Computed values

DFT-HSE06 gives Ba<sub>2</sub>P<sub>7</sub>Br (P2<sub>1</sub>/m) a calculated E<sub>g</sub> (direct) of 2.65 eV.
DFT-HSE06 gives YCu<sub>2</sub>ScTeSe<sub>3</sub> (P3m1) a calculated E<sub>g</sub> (direct) of 1.84 eV and a crystallographic density D<sub>x</sub> of 5.47 g cm⁻³.
DFT-HSE06 predicts that MgBe<sub>4</sub>Se<sub>2</sub>S<sub>3</sub> (Imm2) has a calculated E<sub>g</sub> (direct) of 3.56 eV.
r²SCAN+D4 predicts that Bi3SbS6 (Cm) has a calculated E<sub>g</sub> (direct) of 1.58 eV.
DFT-HSE06 gives Lu<sub>4</sub>Zr<sub>3</sub>O<sub>12</sub> (P-1) a calculated E<sub>g</sub> (direct) of 5.96 eV and a calculated band gap in the presence of spin-orbit coupling of 5.82 eV.
In experiments on Mg0.5Zn0.5O (alloy, P63mc), the band gap is 4.5 eV (film). DFT-HSE06 predicts that ordered Mg<sub>0.5</sub>Zn<sub>0.5</sub>O (Imma) has a calculated E<sub>g</sub> (direct) of 4.80 eV, a crystallographic density D<sub>x</sub> of 5.30 g cm⁻³ and an energy above the lowest-energy combination of other phases of 61 meV atom⁻¹.
DFT-HSE06 predicts that ordered CsGa<sub>0.5</sub>Al<sub>0.5</sub>Te<sub>2</sub> (I-42m) has a calculated E<sub>g</sub> (direct) of 2.48 eV and a calculated band gap in the presence of spin-orbit coupling of 1.79 eV.
DFT-HSE06 predicts that SrTeO<sub>4</sub> (strontium tellurate) (Pbcn) has a calculated E<sub>g</sub> (direct) of 4.34 eV.
DFT-HSE06 gives Ba<sub>2</sub>SrIn<sub>2</sub>O<sub>6</sub> (C2/c) a calculated E<sub>g</sub> (direct) of 4.22 eV, a calculated band gap in the presence of spin-orbit coupling of 3.94 eV, a crystallographic density D<sub>x</sub> of 6.47 g cm⁻³ and an energy above the lowest-energy combination of other phases of 16 meV atom⁻¹.
DFT-HSE06 gives ordered Ga<sub>0.5</sub>Al<sub>0.5</sub>BO<sub>3</sub> (C2/c) a calculated E<sub>g</sub> (direct) of 6.51 eV and a calculated band gap in the presence of spin-orbit coupling of 6.06 eV.
DFT-HSE06 predicts that AgSnF<sub>5</sub> (C2/c) has a calculated E<sub>g</sub> (direct) of 3.27 eV.
DFT-HSE06 predicts that Ag<sub>2</sub>HgSiS<sub>4</sub> (Pc) has a calculated E<sub>g</sub> (direct) of 2.07 eV and a calculated band gap in the presence of spin-orbit coupling of 2.04 eV.
DFT-HSE06 predicts that ordered CsLiSe<sub>0.5</sub>S<sub>0.5</sub> (Pmma) has a calculated E<sub>g</sub> (direct) of 3.46 eV, a calculated band gap in the presence of spin-orbit coupling of 3.38 eV, a crystallographic density D<sub>x</sub> of 3.89 g cm⁻³ and an energy above the lowest-energy combination of other phases of 34 meV atom⁻¹.
r²SCANh predicts that Ba23PbMo8O48 (P1) has a calculated E<sub>g</sub> (direct) of 3.04 eV, a calculated band gap in the presence of spin-orbit coupling of 2.98 eV and an energy above the lowest-energy combination of other phases of 23 meV atom⁻¹.
DFT-HSE06 gives TbAgSe<sub>2</sub> (Pnma) (remark: 4f levels left out) a calculated E<sub>g</sub> (direct) of 2.68 eV and a calculated band gap in the presence of spin-orbit coupling of 2.56 eV.
DFT-HSE06 predicts that SrSiO<sub>3</sub> (strontium metasilicate) (Pm-3m) has a calculated E<sub>g</sub> (direct) of 5.41 eV and a calculated band gap in the presence of spin-orbit coupling of 4.72 eV.
DFT-HSE06 gives Ba2MnWO8 (I-4) a calculated E<sub>g</sub> (direct) of 2.16 eV.
DFT-HSE06 predicts that ordered ZnGe<sub>0.5</sub>Si<sub>0.5</sub>As<sub>2</sub> (I-4) has a calculated E<sub>g</sub> (direct) of 1.59 eV and a calculated band gap in the presence of spin-orbit coupling of 1.35 eV.
DFT-HSE06 gives KMg<sub>2</sub>RhSb<sub>3</sub>O<sub>11</sub>(OH) (P-1) a calculated E<sub>g</sub> (direct) of 3.09 eV.
DFT-HSE06 gives Na<sub>2</sub>Sn(OH)<sub>6</sub> (sodium stannate trihydrate) (R-3) a calculated E<sub>g</sub> (direct) of 5.62 eV.
DFT-HSE06 gives ThI2Br2 (C2/m) a calculated E<sub>g</sub> (direct) of 3.89 eV and a calculated band gap in the presence of spin-orbit coupling of 3.60 eV.
Measurements on LuTaO4 (phase not stated) find a density of 9.75 g/cm³. DFT-HSE06 gives LuTaO<sub>4</sub> (lutetium tantalate) (P2/c) a calculated E<sub>g</sub> (direct) of 6.17 eV, a calculated band gap in the presence of spin-orbit coupling of 6.02 eV, a crystallographic density D<sub>x</sub> of 9.39 g cm⁻³ and an energy above the lowest-energy combination of other phases of -60 meV atom⁻¹.
DFT-HSE06 predicts that ordered LaTa<sub>1.5</sub>Nb<sub>1.5</sub>O<sub>9</sub> (P-6) has a calculated E<sub>g</sub> (direct) of 4.97 eV.
DFT-HSE06 predicts that CsTbMgTe3 (Cmcm) (remark: 4f levels left out) has a calculated E<sub>g</sub> (direct) of 2.47 eV.
DFT-HSE06 predicts that KYTh<sub>2</sub>O<sub>6</sub> (P-3m1) has a calculated E<sub>g</sub> (direct) of 5.27 eV.
DFT-HSE06 gives Zn<sub>2</sub>PtO<sub>4</sub> (P2/c) a calculated E<sub>g</sub> (direct) of 3.02 eV.
DFT-r2SCAN predicts that SrCaCoAlO5 (P212121) has a calculated E<sub>g</sub> (direct) of 0.80 eV.
DFT-HSE06 gives K<sub>3</sub>BiO (P2<sub>1</sub>/m) a calculated E<sub>g</sub> (direct) of 1.28 eV.
DFT-HSE06 gives Na<sub>4</sub>Al<sub>3</sub>Ge<sub>3</sub>O<sub>12</sub>(NO<sub>2</sub>) (Cc) a calculated E<sub>g</sub> (direct) of 4.92 eV and a calculated band gap in the presence of spin-orbit coupling of 4.92 eV.
DFT-HSE06 gives MnSc<sub>2</sub>Mo<sub>2</sub>O<sub>12</sub> (Pbcn) a calculated E<sub>g</sub> (direct) of 1.90 eV.
DFT-HSE06 gives Tm2BeO4 (Pnma) (remark: 4f levels left out) a calculated E<sub>g</sub> (direct) of 5.81 eV and a calculated band gap in the presence of spin-orbit coupling of 5.80 eV.
DFT-HSE06 predicts that ordered Sr<sub>0.5</sub>Ca<sub>0.5</sub>NdGaO<sub>4</sub> (P2<sub>1</sub>) (remark: 4f levels left out) has a calculated E<sub>g</sub> (direct) of 5.55 eV.